Computed values

| Formula | Space group | Case | measured | Theory | Remark | V/N [Å³ per atom] |
|---|---|---|---|---|---|---|
| Ba$_2$PbHfO$_6$ | P4/mmm, no. 123 | - | - | r2SCAN | - | 15 |
| YGeSbTe$_4$ | I-4m2, no. 119 | - | - | PBEsol | - | 31 |
| HfGe$_2$SiO$_8$ | Pm, no. 6 | -1.6% (001) biaxial strain | - | SevenNet-0 (machine-learned potential) | - | 10 |
| HTaO$_3$ | R-3, no. 148 | - | - | PBEsol | - | 11 |
| BaSrZrSnO6 | F-43m | - | - | r2SCAN | - | 14 |
| Mn$_3$Al | Fm-3m, no. 225 | - | - | PET-OMat-S (machine-learned potential) | not the ground state | 12 |
| 1T-TiSe2 | P-3m1 | - | volume = 21.80 Å³/atom (diffraction) | rev-vdW-DF2 | - | 21 |
| Ga$_2$AsBi | P-4m2, no. 115 | - | - | AM05 | - | 28 |
| Al5PAs3Sb | Imm2 | +2.4% biaxial strain in the (001) plane | - | PBE | - | 25 |
| CuS | P6$_3$mc, no. 186 | - | CuS (P63/mmc): volume = 16.97 Å³/atom (diffraction) | PBE | - | 18 |
| GeSi$_2$O$_6$ | C2, no. 5 | -0.8% strain applied along the [001] axis | - | PBE | - | 14 |
| ordered Mg$_{0.2}$Zn$_{0.8}$O | R-3m, no. 166 | - | - | MACE-MPA-0 (machine-learned potential) | - | 10 |
| TlPbI$_3$ | Pm-3m, no. 221 | - | TlPbI3 (Cmcm): volume = 40.81 Å³/atom (diffraction) | LDA | - | 46 |
| Mn$_2$Fe$_3$Co$_3$ | Pmm2, no. 25 | +3.6% strain applied along the [100] axis | - | MEAM (force field) | - | 12 |
| Hf$_2$ZrO$_6$ | P-3m1, no. 164 | - | - | PET-OMAD-S (machine-learned potential) | - | 11 |
| ordered Sn$_{0.5}$Ge$_{0.25}$Si$_{0.25}$ | P3m1, no. 156 | - | - | PBEsol | - | 28 |
| Cs$_2$NaFeF$_6$ | Fm-3m, no. 225 | - | volume = 16.68 Å³/atom (diffraction) | PET-OMat-S (machine-learned potential) | - | 17 |
| Ta$_3$Sn | Pm-3m, no. 221 | - | Ta3Sn (Pm-3n): volume = 18.36 Å³/atom (diffraction) | PBE | - | 19 |
| Ta$_2$VN$_3$ | P-6m2, no. 187 | - | - | PBEsol | - | 10 |
| TiPtSi$_2$ | Pmn2$_1$, no. 31 | +2% (001) biaxial strain | - | PBE | - | 16 |
| BaAl2HfO6 | P4/mmm | - | - | MACE-MPA-0 (machine-learned potential) | - | 11 |
| Zn3CdS2SeTe | Cm | - | - | PET-OMAD-S (machine-learned potential) | - | 23 |
| ordered InP$_{0.375}$As$_{0.625}$ | Pm, no. 6 | Pm ordering, 50% unlike pairs | - | GFN1-xTB (tight binding) | - | 27 |
| KScSn$_2$O$_6$ | Amm2, no. 38 | at p = 8 GPa | - | r2SCAN | - | 13 |
| Si$_7$C$_9$ | Pmm2, no. 25 | at p = 1 GPa | - | r2SCAN+rVV10 | - | 13 |
| GeHfCSn | R3m, no. 160 | at p = 3 GPa | - | PBEsol | - | 20 |
| Cd2SeTe | R-3m | - | - | LDA | - | 24 |
| HfSi$_5$N$_8$ | I-4, no. 82 | +1.6% strain applied along the [001] axis | - | PET-MAD-S 1.6 (machine-learned potential) | - | 11 |
| ordered W$_{0.75}$Mo$_{0.25}$O$_3$ | I4mm, no. 107 | - | - | PET-OMAD-S (machine-learned potential) | - | 14 |
| RuIrO$_4$ | P-42$_1$m, no. 113 | +1.5% (110) biaxial strain | - | MACE-MPA-0 (machine-learned potential) | - | 11 |
| Co$_2$Ni$_2$Cu | R-3m, no. 166 | +3% (0001) biaxial strain | - | EAM (force field) | - | 12 |
| HfSi2N4 | Pm | - | - | MACE-MPA-0 (machine-learned potential) | - | 12 |